DFT results

1. Mg3CoSi2O8 [Imma]: PBE+U magnetic moment per atom 0.21 Bohr magnetons per atom
2. wurtzite CdSe [P63mc]: SevenNet-0 (machine-learned potential) volume 30.0 Å^3/atom; vs expt.: volume 28.05 Å³/atom (diffraction)
3. rhombohedral ordered ZnS0.5Se0.5 [R3m], at p = 3 GPa: DFT (PBEsol) a-axis lattice constant 3.833 Å, lattice constant c 18.81 Å, density 5.033 g/cc, ⟨d_NN⟩ 2.319 Å, minimum distance from Zn to its nearest neighbors 2.287 Å, largest Zn–ligand distance in the first coordination shell 2.408 Å
4. SnO, freestanding sheet, uniaxial Δa/a_0 = +1.5%, with a the shortest lattice vector: DFT (PBEsol) electron effective mass m* 0.94 m0
5. BaSrHfTiO6 [F-43m], at 20 GPa: hybrid DFT (HSE06) calculated direct gap E_g,dir 4.282 eV
6. tetragonal MoCeBa2S6 [P4/mmm]: DFT (PBEsol) (remark: doubtful) magnetic moment per atom 0.14 Bohr magnetons per atom
7. orthorhombic ordered PdSn0.5Ge0.5 [Pmn21], -1% [100] uniaxial strain: TPSS calculated electronic band gap 0.00 eV
8. hexagonal Ti5Ge3 [P63/mcm], -1% [1-100] uniaxial strain: DFT (PBEsol) volume 15.6 Å^3/atom; vs expt.: unstrained Ti5Ge3 (P63/mcm): volume 16.06 Å³/atom (diffraction)
9. trigonal BiGe2InTe5 [P3m1]: LDA (VWN) (remark: doubtful: the gap is so narrow that the bands may be crossed or inverted) calculated electronic band gap 0.12 eV
10. rhombohedral Zn2Si2C3 [R3m]: DFT (PBEsol) density 4.755 g/cc, ⟨d_NN⟩ 1.908 Å, a-axis lattice constant 3.245 Å, lattice constant c 25.62 Å, ⟨d_NN⟩ (Si site, 4-fold coordination) 1.955 Å
11. TiNbSi4 [F222]: DFT (PBEsol) largest Nb–ligand distance in the first coordination shell 2.788 Å
12. ZnCl2, freestanding sheet: WC E_vac − E_CBM 2.68 eV
13. monoclinic ReMoS4 [Pm], under biaxial strain of +1% in the (001) plane: PBE+D3(BJ) density of states within about 0.2 eV of the Fermi energy 0.506 states/eV per atom, E(ε) − E(0) 1.879 meV/atom, average in-plane normal stress (+ tensile, − compressive) 1.740 GPa
14. ZnSe: PET-OMAD-S (machine-learned potential) volume 22.4 Å^3/atom; vs expt.: volume 22.55 Å³/atom (diffraction)
15. hexagonal TlNaO [P63mc], under biaxial strain of +1% in the (0001) plane: WC harmonic mean of the directional hole effective masses 1.637 m0
16. monoclinic GeSiS2Se2 [C2], +0.5% [001] uniaxial strain: DFT (LDA) E(ε) − E(0) 0.025 meV/atom, σ (uniaxial, tension positive) 0.127 GPa